Simulation summary

monoclinic AuTeI (P21/c) | BLYP (remark: it relaxed far from the starting structure) | a 13.184 Å | lattice parameter b 8.203 Å | lattice constant c 7.616 Å | β angle 98.45 deg; vs experiment: a = 7.313, b = 7.624, c = 7.255 Å (crystal structure determination, on the paper's own axes)
antifluorite magnesium plumbide | HSE06 hybrid DFT | a 6.836 Å; vs experiment: a = 6.84 Å (fluorite type)
Au2HfAl (Fm-3m) | vdW-DF-cx | a 6.547 Å; vs experiment: a = 6.55 Å (Cu2AlMn type, from two-phase alloy of this nominal composition, X-ray powder diffraction)
smithsonite (zinc carbonate) (R-3c) | PBE0 | a 4.656 Å | lattice constant c 15.099 Å; vs experiment: a = 4.653 Å (smithsonite)
Ni2TiAl (Fm-3m) | DFT (PBE) | a 5.898 Å; vs experiment: a = 5.865 Å (L2_1)
marcasite iron ditelluride | PBE0 | a 5.227 Å | lattice parameter b 6.261 Å | lattice constant c 3.891 Å; vs experiment: a = 5.29, b = 6.27, c = 3.86 Å (on the paper's own axes)
orthorhombic FeLa4Sb2S10 (Pbcm) | DFT (PBEsol) | a 14.918 Å | lattice parameter b 7.509 Å | lattice constant c 13.006 Å; vs experiment: a = 15.066, b = 7.59, c = 13.341 Å (293 K, diffraction, on the paper's own axes)
cubic praseodymium hexaboride (Pm-3m) | r²SCAN+rVV10 | a 4.135 Å; vs experiment: a = 4.121 Å (CaB6 type)
chalcopyrite CdSiAs2 (I-42d) | HSE06+D3 | a 5.839 Å | lattice constant c 10.792 Å; vs experiment: a = 5.884, c = 10.882 Å (chalcopyrite, 298 K)
tetragonal cobalt(II) fluoride (P42/mnm) | vdW-DF-cx | a 4.646 Å | lattice constant c 3.207 Å; vs experiment: a = 4.71, c = 3.169 Å (tetragonal)
orthorhombic Sn3ZnCs2Se8 (P212121) | r²SCAN0 | a 7.885 Å | lattice parameter b 13.088 Å | lattice constant c 18.520 Å; vs experiment: a = 7.815, b = 12.653, c = 18.375 Å (293 K, diffraction, on the paper's own axes)
rock-salt strontium selenide (Fm-3m) | vdW-DF-cx | a 6.219 Å; vs experiment: a = 6.24 Å (NaCl type)